TASK predicts that SnS (Pnma) (-2.4% equibiaxial strain in (010)) has a calculated smallest valence-to-conduction band gap at the same k-point of 1.475 eV. Measurements on unstrained SnS (orthorhombic, Pnma) find a smallest direct gap of 1.3 eV (bulk).
r2SCAN predicts that Na4SnO3 (Cc) (-2.4% biaxial strain in the (100) plane) has a calculated smallest valence-to-conduction band gap at the same k-point of 2.314 eV.
RPBE predicts that In2GaAlO6 (R3) has a calculated smallest valence-to-conduction band gap at the same k-point of 1.950 eV.
HSEsol gives SnPtS₂Se₂ (Pm) a calculated smallest valence-to-conduction band gap at the same k-point of 1.083 eV.
PBE predicts that an atomically thin sheet of SnPt₃S₂Se₆ (uniaxial Δa/a0 = +1.6% at fixed transverse dimensions, with a the shortest lattice vector) has a calculated smallest valence-to-conduction band gap at the same k-point of 1.168 eV.
B3LYP predicts that wurtzite CuCl (P6₃mc) (+1% equibiaxial strain in (0001)) has a calculated smallest valence-to-conduction band gap at the same k-point of 2.023 eV. Measurements on unstrained CuCl (zincblende, F-43m) find a band gap of 3.4 eV.
LAK gives PbBF₄I (F4̄3m) a calculated smallest valence-to-conduction band gap at the same k-point of 3.239 eV.
PBE gives CdHgS₂ (Pmm2) (-2% equibiaxial strain in (100)) a calculated smallest valence-to-conduction band gap at the same k-point of 0.178 eV.
GFN1-xTB (tight binding) gives wurtzite BN ((112̄0) biaxial strain, ε∥ = +1.6%, ε⊥ = 0) a calculated smallest valence-to-conduction band gap at the same k-point of 9.054 eV. Experiment gives BN (hexagonal (h-BN), P63/mmc) a smallest direct gap of 6.4 eV (film, 300 K, photocurrent spectroscopy).
HSE06 gives Ba₂TiSnO₆ (P4/mmm) (-2.4% equibiaxial strain in (100)) a calculated smallest valence-to-conduction band gap at the same k-point of 3.519 eV.
PBEsol predicts that Sc₄Ti₃O₁₂ (R3̄) has a calculated smallest valence-to-conduction band gap at the same k-point of 2.599 eV.
PBE0@PBE predicts that elpasolite Cs₂KYF₆ has a calculated smallest valence-to-conduction band gap at the same k-point of 10.09 eV.
GW (G₀W₀@PBE) predicts that In3GaSbP3 (R3m) (-1% biaxial strain in the (0001) plane) has a calculated smallest valence-to-conduction band gap at the same k-point of 0.552 eV.
LDA gives GeZrO₃ (Pm3̄m) (6 GPa) a calculated smallest valence-to-conduction band gap at the same k-point of 1.795 eV.
PBE0@PBE predicts that RbBSe₃ (P2₁/c) (+1.6% equibiaxial strain in (100)) has a calculated smallest valence-to-conduction band gap at the same k-point of 3.382 eV.
HSE06@PBE predicts that cubic perovskite KMgF₃ (Pm3̄m) has a calculated smallest valence-to-conduction band gap at the same k-point of 9.433 eV.
GW (G₀W₀@LDA) gives rock-salt RbI (Fm-3m) a calculated smallest valence-to-conduction band gap at the same k-point of 5.882 eV. Experimentally, it has a band gap of 6.1 eV (rocksalt).
PBE predicts that Si₃GeN₄SeO (P1) (-1.5% equibiaxial strain in (100)) has a calculated smallest valence-to-conduction band gap at the same k-point of 3.788 eV.
PBEsol0 gives Ga5PAs2Sb2 (Cm) a calculated smallest valence-to-conduction band gap at the same k-point of 1.276 eV.
rev-vdW-DF2 gives WMoSe₄ (P6̄m2) (+2% equibiaxial strain in (0001)) a calculated smallest valence-to-conduction band gap at the same k-point of 1.101 eV. As measured, unstrained WMoSe4 (alloy, P63/mmc) has a smallest direct gap of 1.56 eV (optical absorption at room temperature).
HSE06@PBE predicts that HgCd₃S₄ (Cm) (at the lattice parameters of HgZn₃S₄) has a calculated smallest valence-to-conduction band gap at the same k-point of 1.679 eV.
PBEsol gives K2SnBr6 (P21/c) a calculated smallest valence-to-conduction band gap at the same k-point of 1.718 eV.
GLLB-SC predicts that NaH (Fm3̄m) has a calculated smallest valence-to-conduction band gap at the same k-point of 8.652 eV.
PBEsol predicts that pyrite-type ZnSe₂ (uniaxial strain ε = -3% along [110]) has a calculated smallest valence-to-conduction band gap at the same k-point of 0.687 eV.